Simulation summary

Q: What does PET-OMat-S (machine-learned potential) give for Mo2CuRuNi2Ga2 (C222, no. 21)?
A: The atomic volume is 13 A^3/atom.

Task: estimate the r²SCAN result for ordered Ga0.5Al0.5N (R3m, no. 160) (ε_[11-20] = -1%, uniaxial).
Answer: atomic volume 11 A^3/atom

Task: estimate the PET-OMat-S (machine-learned potential) result for AgCuZnPbSe4 (I-4, no. 82).
Answer: atomic volume 26 A^3/atom

Task: estimate the r2SCAN+SOC result for AgCNS (R3m, no. 160) (ε_[1-100] = +0.5%, uniaxial).
Answer: atomic volume 23 A^3/atom
Measurements on unstrained AgCNS (C2/c) find a volume of 18.00 Å³/atom (293 K, diffraction).

Task: estimate the PET-OMat-S (machine-learned potential) result for BaSrAgBi (F-43m, no. 216).
Answer: atomic volume 36 A^3/atom

Q: What does GGA-PBEsol give for RuAuSn4 (P4/mmm, no. 123)?
A: The atomic volume is 22 A^3/atom.

Q: What does SevenNet-l3i5 (machine-learned potential) give for rock-salt ScSe (Fm-3m, no. 225)?
A: The atomic volume is 21 A^3/atom.
Experimentally, it has a volume of 20.09 Å³/atom (diffraction).

Task: estimate the vdW-DF3-opt2 result for Pb4SeS2Te (C2/m).
Answer: atomic volume 29 A^3/atom